First-principles data

DFT-PBE gives α-PbO2-type GeO2(001) surface (film thickness 7.3 Å) a CBM depth below vacuum of 5.27 eV. PBE+D4 gives the (110) surface of indium nitride InN (F-43m, #216) (film thickness 10.7 Å) a CBM depth below vacuum of 4.80 eV. When InN (P63mc) is measured, the electron affinity is 5.8 eV (approximate value). DFT-PBEsol predicts that the (10-10) surface of wurtzite InAs (P63mc) (3.7 Å film) has a CBM depth below vacuum of 3.70 eV. As measured, InAs (zincblende, F-43m) has an electron affinity of 4.9 eV (298 K). DFT-PBE predicts that the (11-20) surface of lanthanum yttrium oxide LaYO3 (P3m1, #156) (film thickness 5.7 Å) has a CBM depth below vacuum of 1.24 eV. DFT-PBE gives a slab cut parallel to the (10-10) plane of zinc sulfide ZnS (approx. thickness 10 Å, O instead of the outermost S) a CBM depth below vacuum of 4.07 eV. DFT-PBE gives zinc-blende GaAs(110) surface (F-43m, #216) (film thickness 6.1 Å) a CBM depth below vacuum of 4.66 eV. Experiment gives it an electron affinity of 4.07 eV (single crystal, (110) face, photoelectric threshold minus gap). DFT (r2SCAN) gives the (11-20) surface of lithium indium telluride LiInTe2 (P3m1, #156) (film thickness 11.3 Å) a CBM depth below vacuum of 4.29 eV. r2SCAN+D3(BJ) gives a 2D form of In3GaSe3S (Pm, #6) (1L nanosheet) (remark: doubtful) a CBM depth below vacuum of 4.23 eV. PBE+D3(BJ) predicts that a 2D form of CdI2-type SnSe2 (3 monolayers) has a CBM depth below vacuum of 5.26 eV. Experiment gives SnSe2 (P-3m1) an electron affinity of 5.18 eV (n-type). hybrid DFT (HSE06) gives TiSiO4(100) surface (Cmmm, #65) (film thickness 12.6 Å) a CBM depth below vacuum of 5.85 eV. PBE+D3(BJ) gives the (100) surface of sodium aluminum silicide NaAlSi (P4/nmm, #129) (film thickness 4.1 Å) a CBM depth below vacuum of 2.98 eV. DFT-PBEsol predicts that the (010) surface of InGaAlAs3 (Cm) (6.2 Å film) has a CBM depth below vacuum of 4.83 eV. DFT-PBE predicts that In3GaP2As2(010) surface (Cm, #8) (film thickness 8.3 Å) has a CBM depth below vacuum of 3.92 eV. HSE06@PBE gives the (010) surface of Ga3AlAs4 (Cm) (6.1 Å film) a CBM depth below vacuum of 4.55 eV. HSE06@PBE gives a 2D form of indium gallium selenide InGa3Se4 (Cm, #8) (2 monolayers) (remark: doubtful) a CBM depth below vacuum of 3.94 eV. DFT-PBE predicts that the (11-20) surface of yttrium indium nitride YInN2 (R-3m, #166) (film thickness 6.9 Å) has a CBM depth below vacuum of 3.59 eV. DFT-PBE gives the (11-20) surface of tin germanide SnGe2 (P-3m1, #164) (film thickness: 8.6 Å, termination: H) a CBM depth below vacuum of 3.87 eV. PBE+D3 predicts that a 2D form of 1T-SnSSe (4 monolayers) (remark: doubtful) has a CBM depth below vacuum of 6.00 eV. PBEsol+D3(BJ) predicts that the (110) surface of zinc-blende InP (F-43m) (8.3 Å film) has a CBM depth below vacuum of 3.98 eV. When it is measured, the electron affinity is 4.4 eV ((110) face, derived from the photoelectric threshold). DFT-PBEsol gives a 2D form of BiSbTe3 (R3m, #160) (2 monolayers) (remark: doubtful) a CBM depth below vacuum of 4.43 eV. vdW-DF-cx gives the (010) surface of hafnium titanium oxide HfTiO4 (Pc, #7) (film thickness 10.0 Å) a CBM depth below vacuum of 4.39 eV. DFT-PBE predicts that the (001) surface of α-cristobalite-like CO2 (P41212) (9.9 Å film) has a CBM depth below vacuum of 3.58 eV. revPBE+D3(BJ) predicts that a 2D form of Bi2Cl3I3 (remark: doubtful) has a CBM depth below vacuum of 4.01 eV. rVV10 predicts that SnGeSi(010) surface (Cm, #8) (film thickness: 8.3 Å, termination: H) has a CBM depth below vacuum of 3.60 eV. hybrid DFT (HSE06) predicts that a slab cut parallel to the (11-20) plane of calcium aluminum silicide CaAl2Si2 (approx. thickness 8 Å, Sr instead of the outermost Ca) has a CBM depth below vacuum of 2.94 eV. DFT-PBE predicts that a sheet of GeI2 has a CBM depth below vacuum of 3.64 eV. DFT-PBEsol predicts that the (11-20) surface of gallium vanadium carbide GaVC2 (R3m, #160) (film thickness 9.9 Å) has a CBM depth below vacuum of 3.94 eV. DFT-PBE predicts that Cd3F2Br4(100) surface (I4/mmm, #139) (film thickness 16.2 Å) has a CBM depth below vacuum of 5.37 eV. r2SCAN+rVV10 gives a 2D form of 3R-WS2 (3 monolayers) (remark: doubtful) a CBM depth below vacuum of 4.00 eV. rev-vdW-DF2 gives the (10-10) surface of scandium indium nitride Sc2InN3 (P-3m1, #164) (film thickness 5.6 Å) a CBM depth below vacuum of 3.78 eV. DFT-PBEsol predicts that rock-salt PbSe(001) surface (Fm-3m, #225) (film thickness 6.1 Å) has a CBM depth below vacuum of 3.26 eV. In the lab, PbSe (Fm-3m) shows an electron affinity of 4.2 eV. SCAN gives a 2D form of Ga6Te3Se2S (remark: doubtful) a CBM depth below vacuum of 3.62 eV.